Computed values

We ran DFT (PBEsol) on Sc2Al (#194) and found that its cell volume per atom is 20.7 Å^3/atom.
When lime (calcia) is calculated with revPBE+D3, the a-axis lattice constant is 4.782 Å. Measurements on it find a = 4.797 Å (face-centred cubic).
We ran PBE0 on PbBi2S4 (#62) (remark: it relaxed far from the starting structure) and found that its cell volume per atom is 26.2 Å^3/atom. Experimentally, it has a volume of 25.03 Å³/atom (diffraction).
We ran SCAN on ScCu2 (#139) and found that its cell volume per atom is 14.7 Å^3/atom.
We ran DFT (r2SCAN) on Pb2(VO)3(SeO3)5 (#62) and found that its a-axis lattice constant is 17.004 Å, its lattice parameter b is 10.737 Å and its c lattice constant is 9.056 Å. When Pb2(VO)3(SeO3)5 (Pnma) is measured, a = 17.013, b = 10.71, c = 9.059 Å (293 K, diffraction, on the paper's own axes).
When SrAl2O4 (P21) is calculated with RPBE, the theoretical minimum direct band gap is 4.29 eV. When it is measured, the band gap is 6.5 eV.
We ran DFT (PBEsol) on B2 YRh (#221) and found that its a-axis lattice constant is 3.384 Å. In the lab, YRh (Pm-3m) shows a = 3.41 Å (CsCl type, 298 K).
We ran revPBE on Ca2Fe2O5 (Pnma) and found that its bulk modulus B0 is 112 GPa.
We ran G0W0@r²SCAN+U on CdI2-type cobalt dibromide (at the r2SCAN+U+rVV10 geometry) and found that its theoretical minimum direct band gap is 4.34 eV. In experiments on CoBr2 (P-3m1), the band gap is 3.0 eV (film, 1 layer, scanning tunnelling spectroscopy).
When monticellite (calcium magnesium orthosilicate) is calculated with HSEsol, the cell volume per atom is 11.9 Å^3/atom. In experiments on CaMgSiO4 (Pnma), the volume is 12.24 Å³/atom (diffraction).
We ran DFT (LDA) on orthorhombic germanium(II) sulfide and found that its cell volume per atom is 19.0 Å^3/atom. In experiments on GeS (Pnma), the volume is 20.48 Å³/atom (diffraction).
When tetragonal trizinc diphosphide is calculated with DFT (PBEsol), the cell volume per atom is 17.9 Å^3/atom. When it is measured, the volume is 18.59 Å³/atom (diffraction).
We ran PBE0 on defect chalcopyrite cadmium indium telluride and found that its theoretical bandgap energy is 2.29 eV. Experimentally, it has a band gap of 1.26 eV.
When K2SO4 (Pnma) is calculated with DFT (LDA), the cell volume per atom is 14.2 Å^3/atom. Experimentally, K2SO4 (Pnma) has a volume of 15.36 Å³/atom (200 K, diffraction).
When CaMn2O4 (#57) is calculated with DFT (PBEsol), the a-axis lattice constant is 3.158 Å, the lattice parameter b is 9.810 Å and the c lattice constant is 9.600 Å. In the lab, it shows a = 3.127, b = 9.899, c = 9.627 Å (2 K, diffraction, on the paper's own axes).
When BaCu2GeS4 (#152) is calculated with vdW-DF3-opt2, the cell volume per atom is 21.5 Å^3/atom. As measured, BaCu2GeS4 (P31) has a volume of 21.65 Å³/atom (diffraction).
When GGG garnet is calculated with r²SCAN+rVV10 (remark: in its own antiferromagnetic order), the magnetization M is 0.00 μ_B/atom.
We ran RPBE on RhPb (P6/mmm) and found that its a-axis lattice constant is 5.800 Å and its c lattice constant is 4.559 Å. As measured, it has a = 5.678, c = 4.428 Å (CoSn type, X-ray diffraction).
We ran r²SCAN, Reuss's bound at 300 K on naquite (iron monosilicide) and found that its bulk modulus B0 is 184 GPa. Experimentally, it has a bulk modulus of 172 GPa (B20, powder, X-ray diffraction in multianvil apparatus).
When Na2Ti6O13 (C2/m) is calculated with hybrid DFT (HSE06), the a-axis lattice constant is 15.111 Å, the c lattice constant is 9.162 Å and the beta is 99.10 °.
When LiFePO4 (Pnma) is calculated with r²SCAN+rVV10, the atomization energy per atom is 5.32 eV/atom.
We ran DD-r²SCANH on iridium triantimonide (#204) (at the r2SCAN geometry) and found that its theoretical minimum direct band gap is 0.55 eV.
We ran hybrid DFT (HSE06) on Tl4CdI6 (#128) and found that its enthalpy of formation is -0.73 eV/atom.
When Heusler Ni2ZrAl is calculated with revTPSS, the enthalpy of formation is -0.59 eV/atom.
We ran r²SCAN+D3 on CaFe4Sb12 (#204) (remark: in its own antiferromagnetic order) and found that its magnetization M is 0.00 μ_B/atom.
We ran r²SCAN+rVV10 on Ca3Cr2Si3O12 (Ia-3d) and found that its elastic stiffness c33 is 318 GPa, its elastic stiffness c44 is 86.9 GPa and its elastic stiffness c66 is 86.9 GPa. Experiment gives Ca3Cr2Si3O12 (Ia-3d) a C44 of 84 GPa (uvarovite, garnet, single crystal, 298 K).
We ran AM05 on Co2Al5 (P63/mmc) and found that its enthalpy of formation is -0.46 eV/atom. In experiments on it, the formation enthalpy is -294 kJ/mol (ε).
When hexagonal yttrium indate (#185) is calculated with hybrid DFT (HSE06), the theoretical bandgap energy is 3.60 eV. Experimentally, YInO3 (P63cm) has a band gap of 3.8 eV (powder, diffuse reflectance edge).
We ran revTPSS on antifluorite disodium telluride and found that its a-axis lattice constant is 7.334 Å. Experimentally, it has a = 7.31 Å (fluorite, X-ray diffraction).
We ran HSE06 with spin-orbit coupling on double perovskite Ba2MgWO6 (Fm-3m) (on the r2SCAN structure) and found that its theoretical bandgap energy is 4.32 eV.
When gadolinium orthoferrite (GdFeO3) is calculated with rev-vdW-DF2, the a-axis lattice constant is 5.652 Å, the lattice parameter b is 7.629 Å and the c lattice constant is 5.315 Å. Measurements on it find a = 5.346, b = 5.6, c = 7.662 Å (orthorhombic perovskite, 293 K, Pbnm setting, powder XRD, on the paper's own axes).
We ran hybrid DFT (HSE06) on rock salt magnesium sulphide and found that its theoretical minimum direct band gap is 4.86 eV.